{"compound": "Cr5Fe6AlO16", "space_group": "Cm", "method": "PBE+U", "formation enthalpy [eV atom⁻¹]": -2.14}
{"compound": "MgNb2O6", "space_group": "Cmmm", "experiment": "MgNb2O6 (Pbcn): formation enthalpy = -2576 kJ/mol (powder, DSC heat of reaction of MgO with Nb2O5)", "method": "MACE-MPA-0 (machine-learned potential)", "formation enthalpy [eV atom⁻¹]": -2.75}
{"compound": "Mo₂S₂SeTe", "space_group": "P3m1", "method": "PBE+D3(BJ)", "formation enthalpy [eV atom⁻¹]": -0.72}
{"compound": "Ti₃ZrN₄", "space_group": "C2/m", "method": "DFT-LDA", "formation enthalpy [eV atom⁻¹]": -2.38}
{"compound": "FeB₂N₃", "space_group": "R32", "method": "rev-vdW-DF2", "formation enthalpy [eV atom⁻¹]": -0.52}
{"compound": "Ni2PtPd", "space_group": "P4/mmm", "method": "MACE-MPA-0 (machine-learned potential)", "formation enthalpy [eV atom⁻¹]": -0.03}
{"compound": "Fe₂Au₃Ni₃", "space_group": "Pmmm", "method": "PET-OMat-S (machine-learned potential)", "formation enthalpy [eV atom⁻¹]": 0.10}
{"compound": "LiAlVP₃", "space_group": "Ama2", "method": "DFT (PBEsol)", "formation enthalpy [eV atom⁻¹]": -0.27}